DFT results

Q: What does r2SCAN+rVV10 give for holmium oxyhydroxide (space group #160)?
A: The ρ<sub>calc</sub> is 6.62 g/cm3 and the energy relative to the most stable decomposition products is 106 meV per atom.

Q: What does HSE06 give for MgCoFeO<sub>4</sub> (space group #74)?
A: The calculated bandgap is 2.1 eV.

Task: estimate the r2SCAN+rVV10 result for zinc bromide (space group #186).
Answer: ρ<sub>calc</sub> 5.00 g/cm3, energy relative to the most stable decomposition products 42 meV per atom and atomization energy per atom 2.52 eV/atom
Experiment gives ZnBr2 (I41/acd) a cohesive energy of 162.6 kcal/mol. Experiment gives ZnBr2 (rhombic) a density of 4.201 g/cm³ (298 K).

Q: What does r²SCAN give for Pt2NiGa (space group I4/mmm)?
A: The ρ<sub>calc</sub> is 15.60 g/cm3, the energy relative to the most stable decomposition products is -12 meV per atom, the atomization energy per atom is 5.17 eV/atom and the N(E<sub>F</sub>) is 0.49 per eV per atom.

Task: estimate the PBE result for hexagonal rhenium diboride.
Answer: G 273 GPa and Young's modulus E 647 GPa
As measured, ReB2 (P63/mmc) has a shear modulus of 276 GPa (polycrystal, 300 K, resonant ultrasound spectroscopy) and a Young's modulus of 712 GPa (polycrystal, nanoindentation).

Q: What does r²SCAN give for YB4 (space group P4/mbm)?
A: The G is 149 GPa and the Young's modulus E is 351 GPa.
Experimentally, YB4 (P4/mbm) has a Young's modulus of 350 GPa.

Q: What does r2SCAN+D4 give for BiIrS (space group #29)?
A: The enthalpy of formation is -0.3 eV/atom.

Q: What does r²SCAN give for MnFeVTe3 (space group R3m)?
A: The net magnetic moment μ is 0.0 μB/atom.

Q: What does r²SCAN give for SrZn (space group #63)?
A: The maximum local magnetic moment is 0.03 Bohr magnetons, the net magnetization is 0.03 T, the magnitude of the spin polarization at the Fermi level is 3 % and the energy of the lowest non-ferromagnetic order relative to the ferromagnetic state is 2 meV per magnetic atom.

Q: What does the learned potential PET-OMATPES, at its own relaxed structure and not DFT's give for U2RuOs2 (space group Cmcm)?
A: The mean atomic volume of the MLFF-optimized structure is 17.01 A^3/atom, the formation energy ΔE<sub>f</sub> with structures relaxed and evaluated by a machine-learned interatomic potential is -0.094 eV/atom and the formation energy with respect to competing phases, with relaxations and energies from the same ML interatomic potential is 155 meV per atom.

Q: What does r²SCAN give for Ti<sub>3</sub>TaC<sub>4</sub> (space group #12)?
A: The enthalpy of formation is -1.0 eV/atom.

Task: estimate the PBE result for YMgNiAl<sub>3</sub> (space group #63).
Answer: ρ<sub>calc</sub> 3.83 g/cm3, energy relative to the most stable decomposition products -3 meV per atom, atomization energy per atom 3.96 eV/atom and N(E<sub>F</sub>) 0.34 per eV per atom

Q: What does r²SCAN give for RhIn<sub>4</sub> (space group #38)?
A: The ρ<sub>calc</sub> is 8.09 g/cm3, the energy relative to the most stable decomposition products is 7 meV per atom, the atomization energy per atom is 3.31 eV/atom and the N(E<sub>F</sub>) is 0.28 per eV per atom.

Task: estimate the HSE06 result for ordered Na<sub>0.5</sub>Li<sub>0.5</sub>F (space group #141).
Answer: calculated minimum direct band gap 9.59 eV

Q: What does r²SCAN give for EuPtAl<sub>2</sub> (space group #63)?
A: The maximum local magnetic moment is 6.77 Bohr magnetons, the net magnetization is 0.00 T, the magnitude of the spin polarization at the Fermi level is 0.0 % and the energy of the lowest non-ferromagnetic order relative to the ferromagnetic state is -4 meV per magnetic atom.

Task: estimate the r²SCAN result for SrNiPt4Sb3 (space group Cmcm).
Answer: net magnetic moment μ 0.0 μB/atom

Task: estimate the r²SCAN result for BaCu<sub>4</sub>As<sub>2</sub> (space group #166).
Answer: volume per atom 18 A^3/atom
As measured, it has a volume of 18.09 Å³/atom (diffraction).

Q: What does r2SCAN+U give for vanadium ferrite (space group #65)?
A: The net magnetic moment μ is 0.1 μB/atom.
When Fe2VO4 (spinel, Fd-3m) is measured, the saturation moment per atom is 0.103 μB (4.2 K, at 11 kG, vibrating coil magnetometer).

Q: What does r²SCAN give for Cu<sub>2</sub>SbTe (space group #14)?
A: The enthalpy of formation is 0.0 eV/atom.

Q: What does PBE give for Ca<sub>3</sub>YMg<sub>4</sub> (space group #229) (no spin)?
A: The volume per atom is 30 A^3/atom.

Q: What does r²SCAN give for CuBeP (space group #129) (no spin)?
A: The bulk elastic modulus is 122 GPa.

Task: estimate the HSE06 result for cubic YOF (space group F-43m).
Answer: calculated bandgap 7.5 eV
Experiment gives YOF (R-3m) a band gap of 7.2 eV (powder).

Task: estimate the r2SCAN+rVV10 result for RbLuMnTe3 (space group Cmcm).
Answer: bulk elastic modulus 24 GPa

Task: estimate the HSE06 result for Ba<sub>3</sub>Ir(CN)<sub>3</sub> (space group #176).
Answer: calculated minimum direct band gap 1.71 eV